DFT results

At the r²SCAN level, Al substituting for Si (site 3 of 4) in Pt3PdSi4 (Pm) (1 in 16) shows a N(E) within ~0.4 eV of EF of 0.216 states/eV per atom.
At the PBE level, rhombohedral CNb2O (R-3m, No. 166) (remark: without LO-TO splitting) shows a highest optical phonon frequency at Γ of 730 cm-1.
At the RPBE level, monoclinic CoMo2S4(100) surface (C2/m, No. 12) (16.9 Å slab) (remark: doubtful: it includes the strain energy of another functional's geometry) shows a surface energy σ of 2.17 J m-2.
At the r²SCAN level, the (111) surface of L12 PtNi3 (Pm-3m) (6.3 Å film) shows a spin polarisation in the vicinity of the Fermi level of -80.48 % and a largest on-site spin moment of 1.054 μB.
According to PBEsol+U, N substituting for O in rutile TiO2 (P42/mnm) (under -1.2% of biaxial strain in the (001) plane, 1 in 16) has a total spin moment per cell of 1 μB and a largest on-site spin moment of 0.526 μB.
According to PBEsol, a neutral Li vacancy defect (Vac_Li) in tetragonal InLiO (P4/mmm, No. 123) (supercell of 24 atoms) has a N(E) within ~0.4 eV of EF of 0.218 states/eV per atom.
According to PBE0, the (010) surface of BaH2 (Pnma) (6.2 Å film) has a VBM depth below vacuum of 4.51 eV.
At the PW91 level, the (010) surface of TaWSi4 (Cmmm) (11.9 Å film) shows a N(E) within ~0.2 eV of EF of 0.408 states/eV per atom.
At the r²SCAN level, a neutral O interstitial in MoN (P3m1) (36-atom cell, Mo-rich) (remark: doubtful: it includes the strain energy of another functional's geometry) shows a defect formation enthalpy ΔHf of 4.23 eV.
According to r²SCAN, triclinic C3NbTaV (P-1, No. 2) has a N(E) within ~0.4 eV of EF of 0.406 states/eV per atom.
According to PBEsol, Si substituting for P (Si_P) (next to 1 P) in CuPt-ordered In0.5Ga0.5P (R3m, No. 160) (1 out of 14) has a calculated largest energy gap near the Fermi level of 0.228 eV and a calculated energy of the lowest unoccupied state relative to the highest occupied state of 0.000 eV. Measurements on undoped In0.5Ga0.5P (CuPt-ordered, R3m) find a band gap of 1.85 eV (298 K, ordered alloy, smallest gap observed).
According to PBEsol, monoclinic ordered GeS0.5Te0.5(010) surface (Cm, No. 8) (8.1 Å slab) (remark: doubtful: it includes the strain energy of another functional's geometry) has a surface energy σ of 0.34 J m-2.
At the PBEsol level, 3C-SiC (F-43m) shows a volume per atom of 10.4 Å³ per atom. Experimentally, SiC (F-43m) has a volume of 10.35 Å³/atom (diffraction).
At the LDA level, the (001) surface of W2Mo (Fmmm) (20.0 Å film) shows a N(E) within ~0.2 eV of EF of 0.619 states/eV per atom.
According to r²SCAN, fluorite-type strontium chloride(110) surface (7.3 Å slab) has an average distance from each atom to its closest neighbor of 2.958 Å, a z_max − z_min of the slab's atomic positions of 5.027 Å and a smallest interatomic separation of 2.893 Å.
At the PBEsol level, hexagonal LiMg7(11-20) surface (P-6m2, No. 187) (6.3 Å slab) shows an average distance from each atom to its closest neighbor of 3.058 Å, a z_max − z_min of the slab's atomic positions of 4.982 Å and a smallest interatomic separation of 2.976 Å.